DFT results

Q: What does LDA give for trigonal BaGa<sub>2</sub>Au<sub>3</sub> in P-3m1, No. 164?
A: The volume is 21 Å³ per atom.

Task: estimate the GGA-PBE result for tetragonal Sr<sub>4</sub>Zr<sub>3</sub>SnO<sub>12</sub> in P4/m, No. 83.
Answer: volume 14 Å³ per atom

Q: What does GGA-PBEsol give for rock-salt hafnium nitride in Fm-3m, No. 225?
A: The volume is 11 Å³ per atom.
Experiment gives it a volume of 11.53 Å³/atom (diffraction).

Q: What does GGA-PBEsol give for rhombohedral MgPbCSe in R3m, No. 160?
A: The volume is 23 Å³ per atom.

Task: estimate the PET-OMat-S (machine-learned potential) result for monoclinic Ga<sub>3</sub>AlN<sub>2</sub>AsP in Cm, No. 8.
Answer: volume 16 Å³ per atom

Task: estimate the PET-OMat-S (machine-learned potential) result for rhombohedral Sc<sub>2</sub>FeCoO<sub>6</sub> in R3, No. 146.
Answer: volume 11 Å³ per atom

Task: estimate the AM05 result for triclinic K<sub>4</sub>PbO<sub>4</sub> in P-1, No. 2.
Answer: volume 21 Å³ per atom
In the lab, it shows a volume of 20.79 Å³/atom (diffraction).

Task: estimate the PBE+D3(BJ) result for ZrSnS4 in P2/m.
Answer: volume 22 Å³ per atom

Q: What does r²SCAN give for tetragonal NaBiO<sub>2</sub> in I4<sub>1</sub>/amd, No. 141?
A: The volume is 15 Å³ per atom.
Measurements on NaBiO2 (C2/c) find a volume of 15.60 Å³/atom (diffraction).

Task: estimate the GGA-PBEsol result for hexagonal NbMoN<sub>2</sub> in P-6m2, No. 187.
Answer: volume 10 Å³ per atom

Q: What does PET-OMat-S (machine-learned potential) give for orthorhombic Na<sub>2</sub>In<sub>3</sub>Pb<sub>3</sub> in Pmmm, No. 47?
A: The volume is 28 Å³ per atom.

Task: estimate the LDA result for cubic ordered Al<sub>0.75</sub>Ga<sub>0.25</sub>N in P-43m, No. 215.
Answer: volume 10 Å³ per atom

Q: What does r²SCAN+D3(BJ) give for 2H-WSSe?
A: The volume is 19 Å³ per atom.

Q: What does PET-MAD-S 1.6 (machine-learned potential) give for orthorhombic TaNbWC<sub>3</sub> in Imm2, No. 44?
A: The volume is 11 Å³ per atom.

Task: estimate the PET-MAD-S 1.6+D3(BJ) (machine-learned potential) result for In3AlPSb3 in Amm2.
Answer: volume 31 Å³ per atom

Task: estimate the PET-OMat-S+D3(BJ) (machine-learned potential) result for luzonite-type In<sub>0.25</sub>Ga<sub>0.75</sub>N.
Answer: volume 12 Å³ per atom

Q: What does GGA-PBEsol give for orthorhombic RuRhCoAl<sub>3</sub> in Amm2, No. 38?
A: The volume is 13 Å³ per atom.

Q: What does GGA-PBEsol give for Heusler Co2MnSi in Fm-3m?
A: The volume is 11 Å³ per atom.
Measurements on it find a volume of 11.09 Å³/atom (diffraction).

Task: estimate the GGA-PBEsol result for Al4In2PAs5 in Pm.
Answer: volume 24 Å³ per atom

Task: estimate the Stillinger-Weber (force field) result for monoclinic Zn<sub>6</sub>Se<sub>3</sub>TeS<sub>2</sub> in P2, No. 3 (remark: doubtful: it relaxed to a cell whose proportions differ from the given one's by over 8%).
Answer: volume 21 Å³ per atom

Q: What does r²SCAN give for rhombohedral ordered Si<sub>0.875</sub>Ge<sub>0.125</sub> in R3, No. 146?
A: The volume is 19 Å³ per atom.

Q: What does r²SCAN give for zinc-blende gallium antimonide?
A: The volume is 29 Å³ per atom.

Q: What does vdW-DF-cx give for tetragonal ordered Sn<sub>0.75</sub>Si<sub>0.25</sub> in I-42d, No. 122?
A: The volume is 25 Å³ per atom.

Q: What does r²SCAN give for monoclinic zirconia in P2<sub>1</sub>/c, No. 14?
A: The volume is 12 Å³ per atom.
As measured, it has a volume of 11.88 Å³/atom (diffraction).